Simulation summary

With B3LYP, we obtain for orthorhombic iridium monosilicide a net magnetization of 0.0 Bohr magnetons per atom. With r2SCAN+rVV10, we obtain for FeSO4 (space group Pnma) (remark: in its own antiferromagnetic order) a net magnetization of 0.0 Bohr magnetons per atom. Calculations on V5Si3 (space group I4/mcm) with AM05 yield a net magnetization of 0.0 Bohr magnetons per atom. Calculations on ilmenite cobalt metatitanate with r2SCAN+U (remark: in its own antiferromagnetic order) yield a net magnetization of 0.0 Bohr magnetons per atom. Calculations on Mn3Sn (space group P63/mmc) with vdW-DF-cx (remark: in its own antiferromagnetic order) yield a net magnetization of 0.0 Bohr magnetons per atom. With vdW-DF3-opt2, we obtain for Rh<sub>2</sub>SnV (space group I4/mmm, #139) a net magnetization of 0.3 Bohr magnetons per atom. Calculations on A15 Cr<sub>3</sub>Ga with DFT (r2SCAN) (remark: in its own antiferromagnetic order) yield a net magnetization of 0.0 Bohr magnetons per atom. With revPBE, we obtain for AlSc<sub>2</sub> (space group P6<sub>3</sub>/mmc, #194) a net magnetization of 0.0 Bohr magnetons per atom. Calculations on dicalcium ferrite (space group Pnma, #62) with r2SCAN+D4 (remark: in its own antiferromagnetic order) yield a net magnetization of 0.0 Bohr magnetons per atom. With PBE0, we obtain for T′-Nd2CuO4 (space group I4/mmm) (remark: in its own antiferromagnetic order; 4f moments left out) a net magnetization of 0.0 Bohr magnetons per atom. With optB88-vdW, we obtain for CdCl2-type iron(II) chloride (remark: in its own antiferromagnetic order) a net magnetization of 0.0 Bohr magnetons per atom. In the lab, it shows a saturation moment per atom of 1.467 μB (single crystal, in a saturating field, 4.2 K, saturation magnetisation above the metamagnetic transition). Calculations on gadolinium cuprate (space group I4/mmm, #139) with r2SCANh (remark: in its own antiferromagnetic order) yield a net magnetization of 0.0 Bohr magnetons per atom. Calculations on CuS<sub>4</sub>V<sub>2</sub> (space group Fd-3m, #227) with optB86b-vdW (remark: in its own antiferromagnetic order) yield a net magnetization of 0.0 Bohr magnetons per atom. With BEEF-vdW, we obtain for LiO<sub>4</sub>Ti<sub>2</sub> spinel a net magnetization of 0.0 Bohr magnetons per atom. With B3LYP, we obtain for NaO<sub>4</sub>V<sub>2</sub> (space group C2/c, #15) a net magnetization of 0.4 Bohr magnetons per atom. With DFT (PBEsol), we obtain for chromium(II) orthosilicate (space group Fddd, #70) (remark: it relaxed far from the starting structure; in its own antiferromagnetic order) a net magnetization of 0.0 Bohr magnetons per atom.